Calculated properties

Crystal & Symmetry & Case & Method & Calculated band-gap energy [eV] & experiment \\
\hline
Al$_{2}$Ga$_{4}$N$_{5}$P & Cm & - & DFT-HSE06 & 1.03 & - \\
W & Pm$\bar{3}$n & -1.5% uniaxial strain parallel to [110] & DFT-HSE06 & 0.00 & unstrained W (β, Pm-3n): band gap 0 eV (a metal, no gap) \\
InCaAsSe & R3m & - & DFT-PBEsol & 0.38 & - \\
I3 Ir1 & C2/m & - & DFT-HSE06 & 2.23 & band gap 1.49 eV (powder, 295 K, diffuse reflectance) \\
In$_{3}$B$_{2}$As$_{4}$Sb & Cm & - & DFT-r2SCAN & 0.17 & - \\
SnCo$_{2}$Fe & P4/mmm & (001) biaxial strain, ε = -1.6% & DFT-PBEsol & 0.00 & - \\
ZrCu$_{2}$Cs$_{2}$Te$_{4}$ & P1 & - & revPBE0 & 1.62 & - \\
NbSrNO$_{2}$ & Ima2 & - & vdW-DF3-opt2 & 1.39 & NbSrNO2 (alloy, I4/mcm): band gap 1.9 eV (optical absorption edge) \\